Simulation summary

tetragonal WBaO4 | B3LYP | static k value: 9.0 [measured: static permittivity 8.4 (powder, microwave permittivity measurement)]
K2NiF4-type SnBa2O4 | HSE | static k value: 18.8
monoclinic Zn2Si2As3P (C2, monoclinic) | HSEsol | static k value: 11.5
orthorhombic BeHg2Te3 (Cmc2_1, orthorhombic) | r2SCANh | static k value: 15.3
Tb2Sn2O7 (Fd-3m) | r2SCANh | static k value: 17.7
cubic Al5Sc3O12 (Ia-3d, cubic) | HSE06+D3 | static k value: 14.9
B4 ZnO | HSEsol | static k value: 8.1 [measured: static permittivity 8.5 (300 K)]
cubic InAuZr (F-43m, cubic) | r²SCAN | static k value: 23.6
n = 2 Ruddlesden–Popper Ti2Sr3O7 | r²SCAN | static k value: 131.0 [measured: static permittivity 57.9 (Ruddlesden-Popper n=2, ceramic, 300 K, dielectric measurement)]
Al2VO5 (Cmcm) | r2SCAN+U, with HSE06's ε∞ | static k value: 17.2
monoclinic Al2InAs3 (Cc, monoclinic) | r2SCANh | static k value: 11.1
ZnAlPS (R3m) | HSEsol | static k value: 8.9
rhombohedral CaMg3C4O12 (R-3, rhombohedral) | r²SCAN | static k value: 7.1
orthorhombic Cd2MgS3 (Cmc2_1, orthorhombic) | r2SCANh | static k value: 7.7
monoclinic AcSiS3 (P2_1/c, monoclinic) | r2SCANh | static k value: 11.7
monoclinic HfZn2O4 (C2/m, monoclinic) | HSE | static k value: 14.5